Crystal	Space group	Case	Functional	Remark	Result	measured
MoSiC2	P3m1	+2.4% biaxial strain in the (0001) plane, other dimensions held	GGA-PBE	-	average nearest-neighbor distance 1.969 angstrom; shortest C–neighbor distance in the first coordination shell 1.931 angstrom; longest center-to-vertex distance in the C coordination polyhedron 2.131 angstrom	-
NbNiAl2	#225	pressurized to 4.5 GPa	GGA-PBEsol	-	near-Fermi-level density of states (DOS, window half-width ≈ 0.2 eV) 0.964 states/eV per atom; mean Fermi speed 2.879 10⁵ m/s	-
Al6P5As	P3m1	-	GGA-PBEsol	-	hole effective mass mh* harmonically averaged over directions 0.382 m_e; Hill shear modulus 44.69 GPa; E_VRH 113.9 GPa; C11 152.8 GPa; C12 55.01 GPa	-
NbWS3Se	#12	-1.5% (100) biaxial strain	PBE+D3(BJ)	-	longest center-to-vertex distance in the Se coordination polyhedron 2.565 angstrom; out-of-plane strain normal to (100) 0.455 %	-
Mg2SO	#123	+0.5% (001) biaxial strain	GGA-PBEsol	-	out-of-plane strain normal to (001) -0.255 %	-
LaInTe3	#156	-	PBE+D3(BJ)	-	C33 38.41 GPa; C44 12.13 GPa; VRH Poisson's ratio 0.345	-
MnSnSe3	#146	under uniaxial strain of +1% in the [0001] direction	MACE-MPA-0 (machine-learned potential)	-	E_strained − E_unstrained 0.365 meV atom⁻¹; uniaxial normal stress (compression negative) 0.464 GPa	-
PbTi2GeO6	P4mm	-	MACE-MPA-0 (machine-learned potential)	-	lowest zone-centre optic mode frequency (negative when imaginary) 21.68 cm^-1	-
BiSbSe3	-	two-dimensional crystal	MACE-MPA-0+D3(BJ) (machine-learned potential)	without LO-TO splitting	ω_max(Γ) 222 cm^-1	-
bismuth oxyfluoride	#166	-	DFT-LDA	-	volume per atom 15 Å3/atom	BiOF (P4/nmm): volume 14.57 Å³/atom (diffraction)
ZrNb2CN2	#156	-	r2SCAN meta-GGA	-	volume per atom 11 Å3/atom	-
ordered In0.5Ga0.5Sb	#156	-2.4% (10-10) biaxial strain	DFT-LDA	-	volume per atom 30 Å3/atom	-
PbSnPBi	#160	-	revPBE+D3(BJ)	-	volume per atom 37 Å3/atom	-
CoPd2Si6	#164	-	GGA-PBE	-	formation energy -0.2 eV atom⁻¹	-
tungsten disulfide	#194	under uniaxial strain of +1.5% in the [1-100] direction	DFT-LDA	-	E_strained − E_unstrained 2.916 meV atom⁻¹; uniaxial normal stress (compression negative) 3.669 GPa	-
Ge2Zn3As2O2	#139	-	GGA-PBE	-	near-Fermi-level density of states (DOS, window half-width ≈ 0.2 eV) 0.070 states/eV per atom	-